Simulation summary

crystal & symmetry & system & theory & remark & highest Γ-point phonon frequency [cm-1] & lab value \\
\hline
ordered Si$_{0.5}$Ge$_{0.5}$ & Cm & (010) biaxial strain, ε = +0.8% & MACE-MPA-0 (machine-learned potential) & without LO-TO splitting & 394 & Si0.5Ge0.5 (diamond-type random alloy, Fd-3m): highest zone-centre phonon 490 cm⁻¹ (film, 300 K, Raman scattering) \\
LiScCoH5 & P4/nmm & +1.5% biaxial strain in the (001) plane & PET-OMat-S (machine-learned potential) & without LO-TO splitting & 1758 & - \\
hcp Mg & P6$_{3}$/mmc & (10$\bar{1}$0) biaxial strain, ε = +3% & GGA-PBE & without LO-TO splitting & 228 & unstrained Mg (hcp, P63/mmc): highest zone-centre phonon 7.23 THz (290 K, Γ3+ mode, from force-constant fit to measured phonon data) \\
FeNi2Te4 & Fd-3m & - & MACE-MPA-0 (machine-learned potential) & without LO-TO splitting & 246 & - \\
HfCrN$_{2}$ & P$\bar{6}$m2 & - & PET-OMat-S (machine-learned potential) & without LO-TO splitting & 603 & - \\
Tm & P6$_{3}$/mmc & - & r²SCAN & without LO-TO splitting & 85 & - \\
Pt2LaZn & P4/mmm & - & PET-OMAD-S (machine-learned potential) & without LO-TO splitting & 157 & - \\
PdTe$_{2}$ & - & ultrathin sheet, in-plane strain: -1%, biaxial & r²SCAN & without LO-TO splitting & 220 & - \\
InAl$_{2}$B$_{2}$N$_{5}$ & R3m & - & GGA-PBEsol & without LO-TO splitting & 1173 & - \\
tetragonal WSi2 & I4/mmm & -0.75% biaxial strain in the (100) plane & PET-OMat-S (machine-learned potential) & without LO-TO splitting & 445 & WSi2 (I4/mmm): highest zone-centre phonon 450 cm⁻¹ (film, Raman scattering) \\
Ir5CoSi2Ge & Pm & - & MACE-MPA-0 (machine-learned potential) & without LO-TO splitting & 407 & - \\
rutile SnO$_{2}$ & - & (110) biaxial strain, ε = +2% & AM05 & without LO-TO splitting & 713 & unstrained SnO2 (P42/mnm): highest zone-centre phonon 781 cm⁻¹ (Raman) \\